As measured, BN (hexagonal (h-BN), P63/mmc) has a smallest direct gap of 6.45 eV (film, doped, 300 K, photocurrent excitation spectroscopy). According to HSE06@PBE, BN (boron nitride) (P-6m2) has a calculated lowest direct band-gap energy E_dir of 5.801 eV.

According to DFT (PBEsol), MgCdGe2O6 (Pmn21) (on the lattice of MgCdSn2O6) has a mh* (harmonic average over directions) of 1.696 m_0.